Simulation summary

Crystal  Symmetry  Theory  Result  experiment
cesium silver lead fluoride (CsAgPbF$_6$)  P312, trigonal  r2SCAN shifted to the HSE06 gap  refractive index in the long-wavelength limit 1.48; high-frequency dielectric constant 2.19; refractive index at 589 nm 1.50; Δn(λ → ∞) 0.023; optical birefringence at 589 nm 0.032; constringence 30  -
rubidium calcium carbonate fluoride  P$\bar{6}$2m, hexagonal  r2SCAN shifted to the HSE06 gap  refractive index in the long-wavelength limit 1.54; high-frequency dielectric constant 2.36; refractive index at 589 nm 1.55; Δn(λ → ∞) 0.101; optical birefringence at 589 nm 0.107; constringence 72  -
C$_6$H$_9$Cl$_3$N$_2$O$_5$Sn  P$\bar{1}$, triclinic  r2SCAN+rVV10 shifted to the HSE06 gap  refractive index in the long-wavelength limit 1.66; high-frequency dielectric constant 2.75; refractive index at 589 nm 1.68; Δn(λ → ∞) 0.141; optical birefringence at 589 nm 0.152; constringence 38  -
barium aluminum oxide (BaAl$_4$O$_7$)  Pnma, orthorhombic  r2SCAN shifted to the HSE06 gap  refractive index in the long-wavelength limit 1.64; high-frequency dielectric constant 2.69; refractive index at 589 nm 1.66; Δn(λ → ∞) 0.002; optical birefringence at 589 nm 0.002; constringence 59  -
rubidium hexafluorobismuthate  R$\bar{3}$, rhombohedral  r2SCAN shifted to the HSE06 gap  refractive index in the long-wavelength limit 1.52; high-frequency dielectric constant 2.31; refractive index at 589 nm 1.54; Δn(λ → ∞) 0.019; optical birefringence at 589 nm 0.019; constringence 46  -
Rb$_2$Cd$_2$Te$_2$S  C2/m, monoclinic  r2SCAN+rVV10 shifted to the HSE06 gap  refractive index in the long-wavelength limit 2.32; high-frequency dielectric constant 5.37; refractive index at 589 nm 2.54; Δn(λ → ∞) 0.102; optical birefringence at 589 nm 0.180; photon energy at which the direct absorption coefficient reaches 1 μm⁻¹ 2.53 eV  -
Mn2CrV3(PO4)6  P1  r2SCAN+U shifted to the HSE06 gap  refractive index in the long-wavelength limit 1.88; high-frequency dielectric constant 3.52; refractive index at 589 nm 1.79; Δn(λ → ∞) 0.056; optical birefringence at 589 nm 0.201; photon energy at which the direct absorption coefficient reaches 1 μm⁻¹ 1.79 eV  -
Cs-K-Zn-Bi compound CsK$_3$ZnBi$_2$  P6$_3$/mmc, hexagonal  r2SCAN shifted to the HSE06 gap+SOC  refractive index in the long-wavelength limit 2.69; high-frequency dielectric constant 7.22; refractive index at 589 nm 3.08; Δn(λ → ∞) 0.734; optical birefringence at 589 nm 0.732; photon energy at which the direct absorption coefficient reaches 1 μm⁻¹ 1.24 eV  -
C$_8$H$_{18}$N$_3$OP  P$\bar{1}$, triclinic  r2SCAN+rVV10 shifted to the HSE06 gap  refractive index in the long-wavelength limit 1.59; high-frequency dielectric constant 2.52; refractive index at 589 nm 1.60; Δn(λ → ∞) 0.032; optical birefringence at 589 nm 0.035; constringence 64  -
calcium bismuth oxide (Ca$_2$Bi$_{10}$O$_{17}$)  Cm, monoclinic  r2SCAN+rVV10 shifted to the HSE06 gap  refractive index in the long-wavelength limit 2.32; high-frequency dielectric constant 5.40; refractive index at 589 nm 2.49; Δn(λ → ∞) 0.086; optical birefringence at 589 nm 0.103; photon energy at which the direct absorption coefficient reaches 1 μm⁻¹ 2.43 eV  -
bismuth gallium oxide (BiGaO$_3$)  P4mm, tetragonal  r2SCAN shifted to the HSE06 gap+SOC  refractive index in the long-wavelength limit 2.32; high-frequency dielectric constant 5.37; refractive index at 589 nm 2.42; Δn(λ → ∞) 0.189; optical birefringence at 589 nm 0.237; constringence 16  -
TlInSnBr6  P312  r2SCAN+rVV10 shifted to the HSE06 gap  refractive index in the long-wavelength limit 2.08; high-frequency dielectric constant 4.33; refractive index at 589 nm 2.19; Δn(λ → ∞) 0.035; optical birefringence at 589 nm 0.036; photon energy at which the direct absorption coefficient reaches 1 μm⁻¹ 3.01 eV  -
MgCoO(PO$_4$)  P$\bar{1}$, triclinic  r2SCAN+U shifted to the HSE06 gap  refractive index in the long-wavelength limit 1.90; high-frequency dielectric constant 3.61; refractive index at 589 nm 2.00; Δn(λ → ∞) 0.423; optical birefringence at 589 nm 0.588; photon energy at which the direct absorption coefficient reaches 1 μm⁻¹ 3.02 eV  -
Hg3USe2Cl6  C2/m, No. 12  r2SCAN+rVV10 shifted to the HSE06 gap  refractive index in the long-wavelength limit 2.11; high-frequency dielectric constant 4.44; refractive index at 589 nm 2.19; Δn(λ → ∞) 0.295; optical birefringence at 589 nm 0.342; photon energy at which the direct absorption coefficient reaches 1 μm⁻¹ 3.00 eV  -
sodium vanadium fluoride (NaVF$_6$)  C2/m, monoclinic  r2SCAN shifted to the HSE06 gap  refractive index in the long-wavelength limit 1.57; high-frequency dielectric constant 2.45; refractive index at 589 nm 1.60; Δn(λ → ∞) 0.001; optical birefringence at 589 nm 0.001; constringence 23  -
RbLiPuS3  Cmcm  r2SCAN+rVV10 shifted to the HSE06 gap  refractive index in the long-wavelength limit 2.36; high-frequency dielectric constant 5.55; refractive index at 589 nm 2.97; Δn(λ → ∞) 0.427; optical birefringence at 589 nm 1.120; photon energy at which the direct absorption coefficient reaches 1 μm⁻¹ 2.17 eV  -
LaYCu$_2$O$_2$Se$_2$  P4mm, tetragonal  r2SCAN shifted to the HSE06 gap  refractive index in the long-wavelength limit 2.60; high-frequency dielectric constant 6.77; refractive index at 589 nm 2.81; Δn(λ → ∞) 0.100; optical birefringence at 589 nm 0.170; photon energy at which the direct absorption coefficient reaches 1 μm⁻¹ 2.42 eV  -
manganese tungstate  P2$_1$/c, monoclinic  r2SCAN+U shifted to the HSE06 gap  refractive index in the long-wavelength limit 2.53; high-frequency dielectric constant 6.39; refractive index at 589 nm 2.77; Δn(λ → ∞) 0.254; optical birefringence at 589 nm 0.451; photon energy at which the direct absorption coefficient reaches 1 μm⁻¹ 1.48 eV  MnWO4 (huebnerite, P2/c): refractive index = 2.22 (at 589 nm); MnWO4 (hübnerite, P2/c): size of the birefringence = 0.13 (single crystal, at 589 nm); MnWO4 (monoclinic wolframite-type, P2/c): electronic permittivity = 5.48 (single crystal, along b, 10 K, polarized infrared reflectivity)
C$_5$H$_5$ClN$_4$  Cmce, orthorhombic  r2SCAN+rVV10 shifted to the HSE06 gap  refractive index in the long-wavelength limit 1.76; high-frequency dielectric constant 3.09; refractive index at 589 nm 1.80; Δn(λ → ∞) 0.394; optical birefringence at 589 nm 0.438; constringence 25  -
potassium sodium niobium oxide (K$_2$NaNbO$_4$)  I$\bar{4}$, tetragonal  r2SCAN shifted to the HSE06 gap  refractive index in the long-wavelength limit 1.69; high-frequency dielectric constant 2.84; refractive index at 589 nm 1.71; Δn(λ → ∞) 0.018; optical birefringence at 589 nm 0.019; constringence 40  -
KRhRuCl6  P312  r2SCAN+rVV10 shifted to the HSE06 gap  refractive index in the long-wavelength limit 2.16; high-frequency dielectric constant 4.69; refractive index at 589 nm 3.67; Δn(λ → ∞) 0.360; optical birefringence at 589 nm 1.980; photon energy at which the direct absorption coefficient reaches 1 μm⁻¹ 2.10 eV  -
rubidium sodium lithium arsenide (RbNaLiAs)  R3m, rhombohedral  r2SCAN+rVV10 shifted to the HSE06 gap  refractive index in the long-wavelength limit 2.63; high-frequency dielectric constant 6.94; refractive index at 589 nm 2.88; Δn(λ → ∞) 0.039; optical birefringence at 589 nm 0.531; photon energy at which the direct absorption coefficient reaches 1 μm⁻¹ 0.54 eV  -
samarium bismuth oxide (SmBiO$_3$)  C2/m, monoclinic  r2SCAN shifted to the HSE06 gap  refractive index in the long-wavelength limit 2.25; high-frequency dielectric constant 5.04; refractive index at 589 nm 2.33; Δn(λ → ∞) 0.058; optical birefringence at 589 nm 0.069; constringence 21  -
sodium calcium ruthenium chloride (Na$_2$CaRuCl$_8$)  P2/m, monoclinic  r2SCAN+rVV10 shifted to the HSE06 gap  refractive index in the long-wavelength limit 1.92; high-frequency dielectric constant 3.68; refractive index at 589 nm 2.29; Δn(λ → ∞) 0.102; optical birefringence at 589 nm 0.808; photon energy at which the direct absorption coefficient reaches 1 μm⁻¹ 2.05 eV  -
Ti3O5(SeO3)  P1  r2SCAN shifted to the HSE06 gap  refractive index in the long-wavelength limit 2.13; high-frequency dielectric constant 4.53; refractive index at 589 nm 2.20; Δn(λ → ∞) 0.184; optical birefringence at 589 nm 0.207; constringence 21  -
palladium gold fluoride (PdAuF$_5$)  C2/c, monoclinic  r2SCAN shifted to the HSE06 gap  refractive index in the long-wavelength limit 2.62; high-frequency dielectric constant 6.86; refractive index at 589 nm 4.38; Δn(λ → ∞) 0.733; optical birefringence at 589 nm 3.673; photon energy at which the direct absorption coefficient reaches 1 μm⁻¹ 1.72 eV  -
Al2TeS2  I41md  r2SCAN+rVV10 shifted to the HSE06 gap  refractive index in the long-wavelength limit 2.35; high-frequency dielectric constant 5.50; refractive index at 589 nm 2.47; Δn(λ → ∞) 0.013; optical birefringence at 589 nm 0.010; constringence 14  -
rubidium lead plutonium oxide (Rb$_2$PbPu$_3$O$_{12}$)  R$\bar{3}$m, rhombohedral  r2SCAN shifted to the HSE06 gap  refractive index in the long-wavelength limit 2.15; high-frequency dielectric constant 4.62; refractive index at 589 nm 2.28; Δn(λ → ∞) 0.078; optical birefringence at 589 nm 0.202; constringence 7.5  -
Fr3AlH6  Fm-3m  r2SCAN shifted to the HSE06 gap  refractive index in the long-wavelength limit 1.87; high-frequency dielectric constant 3.50; refractive index at 589 nm 1.92; constringence 22; photon energy at which the direct absorption coefficient reaches 1 μm⁻¹ 4.00 eV; calculated absorption threshold measured from the band-gap energy 0.96 eV  -
Ba4YCuW2O12  P4/mmm  r2SCAN shifted to the HSE06 gap  refractive index in the long-wavelength limit 2.19; high-frequency dielectric constant 4.78; refractive index at 589 nm 2.32; Δn(λ → ∞) 0.006; optical birefringence at 589 nm 0.017; photon energy at which the direct absorption coefficient reaches 1 μm⁻¹ 2.42 eV  -
magnesium uranium fluoride (MgUF$_6$)  Fm$\bar{3}$m, cubic  r2SCAN+U shifted to the HSE06 gap  refractive index in the long-wavelength limit 1.41; high-frequency dielectric constant 2.00; refractive index at 589 nm 1.42; constringence 68; photon energy at which the direct absorption coefficient reaches 1 μm⁻¹ 6.81 eV; calculated absorption threshold measured from the band-gap energy 3.20 eV  -
thallium magnesium iron chloride (TlMgFeCl$_5$)  C2/c, monoclinic  r2SCAN+U+rVV10 shifted to the HSE06 gap  refractive index in the long-wavelength limit 1.82; high-frequency dielectric constant 3.32; refractive index at 589 nm 1.86; Δn(λ → ∞) 0.039; optical birefringence at 589 nm 0.042; constringence 32  -